LDA gives NiAs-type CrSe in P63/mmc (remark: not the ground state) a magnetization M of 1.93 Bohr magnetons per atom.

PBEsol gives NbRuN2 in P-6 a V/N of 10.8 Å^3/atom.

PBEsol gives Sn2Cu5Pd in Pm a V/N of 14.2 Å^3/atom.

MACE-MPA-0 (machine-learned potential) predicts that ReSr3H7 in P63/mmc (under uniaxial strain of +3% in the [0001] direction) has an elastic strain energy of 2.950 meV atom⁻¹ and a tension-positive uniaxial stress of 1.952 GPa.

TPSS gives a sheet of WMoS4 (+2% uniaxial strain in its plane, at right angles to a shortest lattice vector) an EA of 4.13 eV.

GFN1-xTB (tight binding) gives Ge4Si in R-3m a K0 of 72 GPa.

vdW-DF-cx predicts that D03 GaFe3 in Fm-3m (nonmagnetic calculation) has a calculated electronic band gap of 0.00 eV.

PBEsol gives Cu5Cl4Br in I4/mmm (remark: doubtful: the gap is so narrow that the bands may be inverted) a hole eff. mass (directional harmonic avg.) of 0.643 m_e.

PBEsol gives CdMgTe2 in R3m (under biaxial strain of -1% in the (0001) plane) an electron effective mass of 0.11 m_e.

SevenNet-0 (machine-learned potential) gives Ti2NbMoO8 in C2/m (under biaxial strain of -2% in the (010) plane) a V/N of 11.4 Å^3/atom.

PBE gives Ta2Nb2WC5 in R-3m (+2% biaxial strain in the (0001) plane, other dimensions held) a calculated electronic band gap of 0.00 eV.

SevenNet-0 (machine-learned potential) predicts that Fe2NiNO in I4mm (-0.8% biaxial strain in the (100) plane) has a V/N of 9.5 Å^3/atom.

PET-OMat-S (machine-learned potential) gives Co2Mn2N in Cmmm a K0 of 165 GPa.

LDA predicts that SnSiGe2 in Cm (+2% uniaxial strain along [100]) has a maximum first-shell bond length around tin of 2.642 Å and a strain averaged over the two transverse directions of -0.398 %.

PBEsol predicts that B2NP in P3m1 (remark: without LO-TO splitting) has a top zone-centre optical mode of 964 cm^-1.

LDA gives TiNiLa2O6 in P4/mmm a DOS within ~0.2 eV of EF of 0.201 states/eV per atom.

PBEsol gives Mg4SSeTe2 in P-42m (under biaxial strain of -0.5% in the (001) plane) a V/N of 28.4 Å^3/atom.

r2SCAN predicts that HgCdSe2 in P-4m2 has a K0 of 51 GPa.

PBE gives LuFeC4 in I4/mmm a cell length a of 7.167 Å and a lattice parameter c of 8.364 Å.

PBE predicts that Al4CoIr in Cmmm (under uniaxial strain of -1.5% in the [100] direction) has a DOS within ~0.2 eV of EF of 0.426 states/eV per atom.

PBEsol predicts that ZnTiSr2O6 in P4/mmm has a V/N of 11.9 Å^3/atom.

GFN1-xTB (tight binding) gives ZrS3 in P21/m (under biaxial strain of -2% in the (001) plane) (remark: doubtful: it relaxed to a cell whose proportions differ from the given one's by over 8%) an elastic strain energy of 5.841 meV atom⁻¹ and an average in-plane stress (σxx + σyy)/2 (tensile > 0) of -2.580 GPa.

vdW-DF predicts that WSTe in P-3m1 has a V/N of 24.2 Å^3/atom.

HSE06@PBE predicts that KAs in P212121 (under 3 GPa) has a calculated lowest direct bandgap of 1.494 eV.

SCAN predicts that NbZr2HfO8 in Pmm2 (remark: doubtful) has a DOS within ~0.4 eV of EF of 0.254 states/eV per atom.

PBE gives YBe2N2Cl in P-6m2 a V/N of 11.9 Å^3/atom.

SevenNet-l3i5 (machine-learned potential) predicts that NbTi4N5 in C2/m (under biaxial strain of +1% in the (010) plane) has a V/N of 10.0 Å^3/atom.

PET-OMat-S (machine-learned potential) gives CuNi2W in Fm-3m a heat of formation of 0.11 eV per atom.

LDA predicts that YGa2N3 in C2/c (remark: doubtful: it includes the strain energy of another functional's geometry) has a heat of formation of -1.04 eV per atom.

LDA gives WZ GaAs an elastic stiffness coefficient c13 of 34.35 GPa, an elastic stiffness coefficient c33 of 163.7 GPa, an elastic stiffness coefficient c44 of 35.37 GPa, a VRH Poisson's ratio of 0.258, a theoretical Vickers hardness (Hv, empirical model) of 6.611 GPa and a polycrystalline longitudinal sound velocity of 4.997 km s⁻¹. As measured, GaAs (F-43m) has a Poisson's ratio of 0.25, a Knoop hardness of 7.35 GPa (Knoop microindentation) and a longitudinal speed of sound of 5.24 km/s.

PBE+D3 predicts that gamma-Si3N4 in Fd-3m (under 4 GPa) has an enthalpy relative to the I-43d phase of -46.29 meV atom⁻¹.

PET-MAD-S 1.6 (machine-learned potential) predicts that TaNbC2 in Fd-3m has a vt (polycrystal) of 3.432 km s⁻¹ and an elastic-constant Debye temperature TD of 507.5 K.